Computed values

At the DFT-PBE level, 2H-SiC (P63mc) shows a cell parameter a of 3.098 Å, a lattice parameter c of 5.085 Å, a crystallographic density D$_{x}$ of 3.150 g/cc and a mean nearest-neighbour distance of 1.897 Å. In the lab, SiC (P63mc) shows a = 3.081, c = 5.039 Å (α, wurtzite) and a density of 3.2 g/cm³ (2H wurtzite, single crystal, X-ray density, X-ray diffraction).
According to DFT (LDA), GaSiGe$_{2}$ (P2) has an avg. NN distance at the Ga site (6 neighbors) of 2.640 Å.
According to DFT-PBEsol, Cs$_{2}$LiYCl$_{6}$ (CLYC) (Fm$\bar{3}$m) (at 4 GPa) has a cell volume per atom of 24.6 A^3/atom. Measurements on Cs2LiYCl6 (Fm-3m) at ambient pressure find a volume of 28.82 Å³/atom (diffraction).
At the DFT-PBEsol level, a free-standing 2D crystal of Bi$_{2}$Te$_{2}$Se (both in-plane lattice constants changed by -0.8%) (remark: without LO-TO splitting) shows a maximum zone-center phonon frequency (no LO-TO splitting) of 162 cm⁻¹.
At the DFT-PBEsol level, ordered Ba$_{0.5}$Sr$_{0.5}$Hf$_{0.5}$Ti$_{0.5}$O$_{3}$ (Pmmm) (+1% equibiaxial strain in (100)) shows a cell volume per atom of 13.3 A^3/atom.
At the HSE06@PBE level, the gallium aluminum arsenide Ga$_{5}$AlAs$_{6}$ (P3m1) (under biaxial strain of +2.4% in the (0001) plane, other dimensions fixed) shows a calculated E$_{g}$^dir of 0.838 eV.
At the GFN1-xTB (tight binding) level, ordered Sn$_{0.2}$Si$_{0.8}$C (I$\bar{4}$m2) (-1.5% equibiaxial strain in (100)) shows a calculated E$_{g}$^dir of 2.004 eV.
At the DFT-PBE level, TiNb$_{2}$CN$_{2}$ (I4mm) shows a DOS within ~0.2 eV of E$_{F}$ of 0.413 states/eV per atom.
At the DFT (LDA) level, ordered Hf$_{0.5}$Zr$_{0.5}$ (P$\bar{6}$m2) (under biaxial strain of -4.5% in the (0001) plane, other dimensions fixed) shows a calculated E$_{gap}$ of 0.00 eV.
At the GFN1-xTB (tight binding) level, SnCSi6 (P-42m) shows a cell volume per atom of 19.7 A^3/atom.
According to DFT-PBE, the W-Mo compound WMo$_{6}$ (R$\bar{3}$) has a DOS within ~0.2 eV of E$_{F}$ of 0.611 states/eV per atom.
At the r²SCAN+D3(BJ) level, 1T-platinum ditelluride (+3% uniaxial deformation along [0001]) shows a DOS within ~0.2 eV of E$_{F}$ of 0.387 states/eV per atom, a mean Fermi speed of 5.375 10⁵ m/s, a strain energy per atom of 1.940 meV/atom and a uniaxial stress σ (positive in tension) of 0.854 GPa.
At the PET-OMAD-S+D3(BJ) (machine-learned potential) level, ordered Hg$_{0.5}$Zn$_{0.5}$S (P3m1) shows a ΔE$_{f}$ of -0.52 eV per atom.
According to DFT-PBEsol, ordered AlP$_{0.5}$As$_{0.5}$ (R3m) (+1.5% uniaxial deformation along [0001]) has an average transverse strain of -0.313 %.
At the DFT-PBE level, NbTi2Mo3N6 (P3m1) (at 7.5 GPa) shows a volume change of -2.287 %.
According to WC, BiSbS$_{3}$ (C2) has a m$_{e}$* of 0.24 m_e.